Simulation summary

| Compound | Space group | Case | Functional | Remark | Result | observed |
|---|---|---|---|---|---|---|
| trigonal Sr2CaBr6 | P321 | - | r2SCAN+rVV10 | - | magnetic moment 0.0 μB per atom | - |
| cubic ZrNiBi | F-43m | - | r²SCAN | - | calculated band gap 0.0 eV | - |
| tetragonal Cu2MnBr4 | I-42m | - | r2SCAN+U+rVV10 | the magnetic order is undecided | magnetic moment 0.0 μB per atom | - |
| monoclinic LiGaSeS | P21/c | - | GGA-PBE | - | magnetic moment 0.0 μB per atom | - |
| tetragonal LiMn2NSe | P4/mmm | - | r²SCAN | - | largest atomic magnetic moment 3.67 μB; μ_0M_s 0.00 T; energy gain of the FM state over the most stable alternative spin configuration -370 meV per magnetic atom | - |
| BiCoSe2S | Pnma | - | r2SCAN+rVV10 | - | calculated direct band gap 0.77 eV | - |
| orthorhombic magnesium hydroxide (Mg(OH)2) | Pmn21 | - | r2SCAN+rVV10 | - | atomic volume 8 Å3/atom | Mg(OH)2 (P-3m1): volume = 8.15 Å³/atom (diffraction) |
| monoclinic SrZrGeO5 | C2/c | - | GGA-PBEsol | - | formation energy per atom -2.8 eV atom⁻¹ | - |
| K3LaF6 | P-3m1 | - | r²SCAN | - | magnetic moment 0.0 μB per atom | - |
| monoclinic Nb9O18I10 | C2/m | - | r2SCAN+rVV10 | - | formation energy per atom -2.1 eV atom⁻¹ | - |
| cubic nickel digermanide (NiGe2) | Fm-3m | - | r²SCAN | - | density 7.39 g/cc; cohesive energy per atom 4.25 eV atom⁻¹; electronic density of states at the Fermi level N(E_F) 0.34 per eV per atom | - |
| tetragonal Ba3TiS5 | I4/mcm | - | r2SCAN+rVV10 | - | calculated band gap 1.6 eV | - |
| trigonal Co2NiSi6 | P-3m1 | - | GGA-PBE | - | shear modulus of elasticity 71 GPa; elastic modulus (E) 187 GPa | - |
| tetragonal Cu2AuZn | P4/nmm | - | r²SCAN | - | density 11.88 g/cc; decomposition energy ΔE_d (compound minus competing phases) 41 meV/atom; cohesive energy per atom 3.24 eV atom⁻¹; electronic density of states at the Fermi level N(E_F) 0.31 per eV per atom | - |
| ReP2O7 | R-3 | - | HSE | - | calculated band gap 3.4 eV | - |
| tetragonal SrPbCu2O4 | I4mm | - | r²SCAN | - | largest atomic magnetic moment 0.45 μB; μ_0M_s 0.00 T; energy gain of the FM state over the most stable alternative spin configuration -35 meV per magnetic atom | - |
| omeiite (OsAs2) | Pnnm | - | HSE | - | calculated direct band gap 1.59 eV | - |
| monoclinic KLa2NbO6 | C2/m | - | r²SCAN | - | formation energy per atom -3.3 eV atom⁻¹ | - |
| orthorhombic KTcCuH9 | Amm2 | - | r²SCAN | - | formation energy per atom -0.1 eV atom⁻¹ | - |
| orthorhombic Hf2TiB4 | Immm | - | r²SCAN | - | formation energy per atom -0.9 eV atom⁻¹ | - |
| PrFe4P12 | Im-3 | - | GGA-PBE | - | density 5.11 g/cc; decomposition energy ΔE_d (compound minus competing phases) -9 meV/atom; electronic density of states at the Fermi level N(E_F) 0.39 per eV per atom | - |
| NbMoO3Cl5 | Cm | - | r2SCAN+rVV10 | - | magnetic moment 0.0 μB per atom | - |
| ThHfPt2 | Pnma | no spin | r²SCAN | - | density 15.43 g/cc; cohesive energy per atom 7.15 eV atom⁻¹; electronic density of states at the Fermi level N(E_F) 0.568 per eV per atom | - |
| hexagonal cesium cobalt trichloride (CsCoCl3) | P63/mmc | - | r2SCAN+U | - | density 3.58 g/cc; decomposition energy ΔE_d (compound minus competing phases) -26 meV/atom | - |